r2SCAN meta-GGA predicts that Sm2Ga2Se (R-3m) has a density of 7.34 g/cm³, an energy above competing phases of -55 meV/atom and a states at Fermi level of 0.23 per eV per atom. r2SCAN meta-GGA gives La<sub>2</sub>Hg<sub>3</sub>O<sub>6</sub> (R-3c) a density of 6.25 g/cm³, an energy above competing phases of 53 meV/atom and a cohesive energy of 4.28 eV/atom. r2SCAN+rVV10 predicts that L12 ScRh<sub>3</sub> has a density of 10.04 g/cm³, a cohesive energy of 6.06 eV/atom and a states at Fermi level of 0.864 per eV per atom. r2SCAN0 predicts that Lu<sub>8</sub>Y<sub>7</sub>MnO<sub>24</sub> (C2/m) has a density of 7.16 g/cm³ and an energy above competing phases of 133 meV/atom. r2SCAN+U gives Gd<sub>3</sub>CuO<sub>6</sub> (P-1) a density of 7.84 g/cm³ and an energy above competing phases of 27 meV/atom. r2SCAN meta-GGA gives Sr<sub>5</sub>Ni<sub>2</sub>Bi (I4/mcm) a density of 4.78 g/cm³, an energy above competing phases of 98 meV/atom and a cohesive energy of 2.85 eV/atom. r2SCAN meta-GGA gives Rh4Al13 (C2/m) a density of 4.82 g/cm³, an energy above competing phases of 10 meV/atom, a cohesive energy of 4.68 eV/atom and a states at Fermi level of 0.25 per eV per atom. r2SCAN+rVV10 gives Rh<sub>2</sub>MoO<sub>6</sub> (P4<sub>2</sub>/mnm) a density of 6.90 g/cm³, an energy above competing phases of -19 meV/atom, a cohesive energy of 5.33 eV/atom and a states at Fermi level of 0.27 per eV per atom. r2SCAN+rVV10 gives Ba<sub>7</sub>TiN<sub>6</sub> (Pbcn) a density of 5.90 g/cm³, an energy above competing phases of 18 meV/atom and a cohesive energy of 4.47 eV/atom. r2SCAN meta-GGA predicts that CuAsSe (Pnma) has a density of 5.62 g/cm³, an energy above competing phases of -33 meV/atom and a cohesive energy of 3.27 eV/atom. In the lab, CuAsSe (Pbcn) shows a density of 5.5 g/cm³ (single crystal, measured density). r2SCAN meta-GGA predicts that HfZrNiP (P2<sub>1</sub>/m) has a density of 9.10 g/cm³, an energy above competing phases of -14 meV/atom, a cohesive energy of 6.10 eV/atom and a states at Fermi level of 0.46 per eV per atom. r2SCAN+U gives NaCrF<sub>4</sub> (P2<sub>1</sub>/c) a density of 3.37 g/cm³ and an energy above competing phases of -8 meV/atom. r2SCAN+rVV10 predicts that CeNdS<sub>2</sub> (R-3m) has a density of 6.08 g/cm³, an energy above competing phases of -2 meV/atom and a states at Fermi level of 0.64 per eV per atom. r2SCAN meta-GGA gives Ca<sub>2</sub>Pt<sub>2</sub>Ga (C2/c) a density of 8.50 g/cm³, an energy above competing phases of -59 meV/atom, a cohesive energy of 4.73 eV/atom and a states at Fermi level of 0.30 per eV per atom. r2SCAN+rVV10 predicts that Cs<sub>20</sub>Bi<sub>16</sub>N (Pm) (nonmagnetic calculation) has a density of 5.85 g/cm³, a cohesive energy of 2.13 eV/atom and a states at Fermi level of 0.443 per eV per atom. r2SCAN+rVV10 gives Bi<sub>3</sub>InS<sub>6</sub> (P2<sub>1</sub>/m) a density of 6.17 g/cm³, an energy above competing phases of 24 meV/atom and a cohesive energy of 3.39 eV/atom. r2SCAN+U predicts that Fe<sub>7</sub>Tc(AsO<sub>4</sub>)<sub>8</sub> (Pm) has a density of 4.43 g/cm³ and an energy above competing phases of 43 meV/atom. r2SCAN meta-GGA gives perovskite barium uranate(IV) (Pnma) a density of 8.15 g/cm³, an energy above competing phases of -31 meV/atom and a cohesive energy of 6.62 eV/atom. Measurements on BaUO3 (cubic perovskite, Pm-3m) find a density of 8.25 g/cm³. r2SCAN+rVV10 predicts that Ca<sub>2</sub>(O<sub>2</sub>)F<sub>2</sub> (P-3m1) has a density of 3.08 g/cm³, an energy above competing phases of 100 meV/atom and a cohesive energy of 5.13 eV/atom. r2SCAN+rVV10 gives Mg<sub>2</sub>Cd<sub>2</sub>Te<sub>3</sub>S (C2) a density of 4.60 g/cm³, an energy above competing phases of 77 meV/atom and a cohesive energy of 2.97 eV/atom. r2SCAN+rVV10 predicts that KGaTe<sub>2</sub> (Fdd2) has a density of 4.26 g/cm³ and a cohesive energy of 3.03 eV/atom. r2SCAN meta-GGA gives Ba<sub>16</sub>WGe<sub>16</sub>Si<sub>15</sub> (R3) a density of 5.11 g/cm³, an energy above competing phases of 117 meV/atom and a cohesive energy of 4.03 eV/atom. r2SCAN meta-GGA predicts that AgGaGe2Se6 (Cc) has a density of 4.85 g/cm³, an energy above competing phases of 10 meV/atom and a cohesive energy of 3.26 eV/atom. Measurements on AgGaGe2Se6 (orthorhombic γ-phase, Fdd2) find a density of 4.9592 g/cm³ (calculated from X-ray cell). r2SCAN meta-GGA predicts that Mg<sub>4</sub>MnPd<sub>15</sub> (P4/mmm) has a density of 9.60 g/cm³, an energy above competing phases of 7 meV/atom, a cohesive energy of 4.02 eV/atom and a states at Fermi level of 0.89 per eV per atom. r2SCAN meta-GGA predicts that Dy2Rh6B (Fm-3m) has a density of 11.71 g/cm³, an energy above competing phases of -44 meV/atom and a states at Fermi level of 0.62 per eV per atom. r2SCAN+rVV10 gives BaSrYWO<sub>6</sub> (P-1) a density of 6.90 g/cm³, an energy above competing phases of 55 meV/atom and a cohesive energy of 6.56 eV/atom. r2SCAN meta-GGA gives Ta<sub>4</sub>Fe<sub>4</sub>Si<sub>7</sub> (I4/mmm) a density of 9.69 g/cm³, an energy above competing phases of -8 meV/atom, a cohesive energy of 6.02 eV/atom and a states at Fermi level of 0.45 per eV per atom. r2SCAN meta-GGA predicts that Ag<sub>2</sub>HfF<sub>6</sub> (P-62m) has a density of 7.57 g/cm³, an energy above competing phases of 15 meV/atom and a cohesive energy of 4.73 eV/atom. r2SCAN meta-GGA predicts that B1 sodium fluoride has a density of 2.88 g/cm³ and a cohesive energy of 3.93 eV/atom. Experimentally, it has a density of 2.726 g/cm³ and a cohesive energy of 3.97 eV per atom (with the zero-point energy taken out). r2SCAN meta-GGA gives ordered inverse spinel zinc orthotitanate a density of 5.34 g/cm³, an energy above competing phases of 13 meV/atom and a cohesive energy of 5.07 eV/atom. In experiments on Zn2TiO4 (spinel, Fd-3m), the density is 5.12 g/cm³. r2SCAN meta-GGA predicts that CaAl2Si2-type BaMg2As2 (P-3m1) has a density of 4.13 g/cm³, an energy above competing phases of -123 meV/atom and a cohesive energy of 3.39 eV/atom. r2SCAN meta-GGA gives Ag<sub>16</sub>Be<sub>7</sub>NiGe<sub>8</sub>S<sub>32</sub> (C2) a density of 4.51 g/cm³, an energy above competing phases of 3 meV/atom and a cohesive energy of 3.67 eV/atom.